First-principles data

Al2GaInS5O (P1), -1.5% biaxial strain in the (001) plane by DFT (PBEsol) -> average volume per atom 18.4 Å3/atom
KBSi$_{2}$O$_{6}$ (No. 19) by PET-OMAD-S+D3(BJ) (machine-learned potential) -> average volume per atom 11.9 Å3/atom [expt.: volume = 12.23 Å³/atom (diffraction)]
HfZr2TiO8 (Pm), -0.75% biaxial strain in the (100) plane by PET-OMat-S+D3(BJ) (machine-learned potential) -> average volume per atom 11.2 Å3/atom
mercury magnesium zinc sulfide Hg$_{2}$MgZnS$_{4}$ (No. 156), P3m1 atomic arrangement with 20% mixed pairs by DFT (PBEsol) -> average volume per atom 23.2 Å3/atom
TiCrNi2C2 (P-62m) by DFT (PBE) -> average volume per atom 9.4 Å3/atom
SnSi3O8 (C2/m), -0.5% biaxial strain in the (100) plane by DFT (r2SCAN) -> average volume per atom 8.7 Å3/atom
intermetallic Ni$_{3}$Cu$_{3}$Sn$_{2}$ (No. 25) by DFT (PBEsol) -> average volume per atom 13.0 Å3/atom
α-PbO2-type SnO2 (Pbcn) by r2SCAN+rVV10 -> average volume per atom 11.8 Å3/atom [expt.: SnO2 (P42/mnm): volume = 11.91 Å³/atom (diffraction)]
indium gallium nitride InGa$_{2}$N$_{3}$ (No. 8), (100) in-plane biaxial strain of -1% by GFN1-xTB (tight binding) -> average volume per atom 14.1 Å3/atom
Zn$_{2}$SeTe (No. 156) by PET-MAD-S 1.6 (machine-learned potential) -> average volume per atom 25.6 Å3/atom
SnZr$_{2}$CGe$_{2}$ (No. 119), (001) in-plane biaxial strain of -4.5% by DFT (r2SCAN) -> average volume per atom 23.1 Å3/atom
zinc-blende SiC, under uniaxial strain of +1.2% in the [110] direction by DFT (r2SCAN) -> average volume per atom 10.4 Å3/atom [expt.: unstrained SiC (F-43m): volume = 10.35 Å³/atom (diffraction)]